BaSrHfSnO₆ (space group F4̄3m, #216), uniaxial [110] strain of +1.5%
functional: GW (G0W0 from PBE)
calculated VBM–CBM gap: 5.63 eV

MgAl₂O₄ (space group R3m, #160)
functional: DFT (LDA)
calculated VBM–CBM gap: 4.55 eV

ordered Ga₀.₅Al₀.₅As (space group P3m1, #156), pressurized to 1 GPa
functional: PBE0@PBE
calculated VBM–CBM gap: 2.31 eV

NbNi₉Zn₂ (space group P4/mmm, #123)
functional: DFT-PBEsol
calculated VBM–CBM gap: 0.00 eV

paraelectric LiTaO₃
functional: PBE0@PBE
calculated VBM–CBM gap: 5.82 eV
measured: LiTaO3 (near-stoichiometric ferroelectric LiTaO3, R3c): optical gap 4.7 eV (UV-visible-NIR absorption)

SnSi₅Ge₆ (space group Pm, #6)
functional: PW91
calculated VBM–CBM gap: 0.30 eV

Tl₂SbBi (space group P4/mmm, #123), under uniaxial strain of +2% in the [001] direction, other dimensions fixed
functional: DFT-PBE
calculated VBM–CBM gap: 0.00 eV

ordered PbS₀.₇₅Se₀.₁₂₅Te₀.₁₂₅ (space group R3̄m, #166)
functional: RPBE
calculated VBM–CBM gap: 0.61 eV